AuCu3-type Pt$_3$Y by r2SCAN+SOC → elastic constant C44 95.17 GPa, Poisson's ratio (Hill average) 0.316, longitudinal speed of sound in a polycrystal 4.234 km/s, transverse speed of sound in a polycrystal 2.198 km/s, elastic Debye temperature 283.7 K
stishovite (SiO2) (P42/mnm), +2.4% shear strain between [001] and [100] by PBE → static dielectric constant 11.6 [expt.: unstrained SiO2 (amorphous, silica glass): static permittivity 3.8 (298 K)]
AgAlO2 (P63/mmc), +4.5% biaxial strain in the (0001) plane, other dimensions held by PBEsol → mean distance to the nearest neighbour 2.008 Å, shortest distance from Al to its first shell of neighbours 1.975 Å, longest distance from Al to its first shell of neighbours 1.975 Å
tetragonal Ru$_2$TaV (P4/mmm), (001)-plane biaxial strain: -0.75% by PBEsol → volume 14.2 Å³ per atom
manganese aluminium boride MAB phase (Cmmm) by r2SCAN+rVV10 → net magnetic moment 0.18 μB per atom
L12 NbRu3 (Pm-3m), at 2.5 GPa by r2SCAN+rVV10 → density of states within about 0.2 eV of the Fermi level 1.031 states/eV per atom, mean Fermi velocity 5.241 10⁵ m/s
Ga5P4As (Imm2) by PBE → bulk modulus 73 GPa
In2PAs (P3m1) by HSEsol → calculated band gap 0.85 eV
orthorhombic MgSb$_2$Sn (Ima2) by MACE-MPA-0 (machine-learned potential) → volume 27.8 Å³ per atom
orthorhombic MnPZr (Pnma) by PBE → largest spin moment on one atom 2.030 μB
rhombohedral ordered Al$_{0.5}$In$_{0.5}$N (R$\bar{3}$m) by PBE → density 6.578 g/cm³, mean distance to the nearest neighbour 2.158 Å, lattice constant a 3.103 Å, lattice constant c 15.42 Å, mean distance from the Al site to its 6 nearest neighbours 2.106 Å
β-cobalt monoaluminide by PBE → lattice constant a 2.851 Å, density 6.155 g/cm³, mean distance to the nearest neighbour 2.469 Å [expt.: a = 2.86 Å (CsCl type), density 6.14 g/cm³ (B2, from lattice parameters)]
trigonal Co$_2$NiRh (P3m1) by PBE → net magnetic moment 1.14 μB per atom
CaCl2 (R-3m) by r2SCAN+D3(BJ)-ATM → lowest optical phonon at the zone centre (negative if imaginary) 169.3 cm⁻¹, mean electronic relative permittivity 2.674, long-wavelength refractive index (mean over directions) 1.635, birefringence (extraordinary less ordinary index) -0.067 [expt.: CaCl2 (phase not stated): refractive index 1.52 (orthorhombic)]
antifluorite dirubidium telluride (Fm$\bar{3}$m) by PBE → bulk modulus 11 GPa
body-centered cubic wolfram by LAK → volume 16.2 Å³ per atom [expt.: volume 15.85 Å³/atom (diffraction)]
wurtzite gallium(III) nitride by PBEsol (remark: without LO-TO splitting) → highest zone-center phonon frequency 677 cm⁻¹ [expt.: highest zone-centre phonon 692 cm⁻¹ (300 K, inelastic x-ray scattering)]
orthorhombic Br$_3$Cs$_2$I$_3$Sn (Fmm2) by HSE06 → calculated smallest direct gap 1.418 eV [expt.: Br3Cs2I3Sn (cubic, Fm-3m): band gap 1.43 eV]
orthorhombic BaHfO$_6$SrTi (Pmmm) by PBE0 → calculated band gap 4.56 eV
monoclinic GaN$_5$Sc$_3$Y (Cm) by PBEsol → volume 11.6 Å³ per atom
hexagonal GePd$_6$Si$_2$ (P$\bar{6}$2m), under biaxial strain of +3% in the (0001) plane, other dimensions fixed by PBEsol → density of states within about 0.2 eV of the Fermi level 0.217 states/eV per atom, mean in-plane stress, positive in tension 11.00 GPa
Cd4S3Se (R3m), -1% biaxial strain in the (0001) plane by PET-OMat-S+D3(BJ) (machine-learned potential) → energy relative to the unstrained cell 1.444 meV/atom, mean in-plane stress, positive in tension -0.908 GPa
rutile MgF2 (P42/mnm), +1.5% biaxial strain in the (001) plane by GW (G₀W₀@PBE) → calculated band gap 11.02 eV [expt.: unstrained MgF2 (P42/mnm): optical gap 11.8 eV (single crystal)]
β-AlGaO$_3$ by SevenNet-l3i5 (machine-learned potential) → formation energy -2.41 eV per atom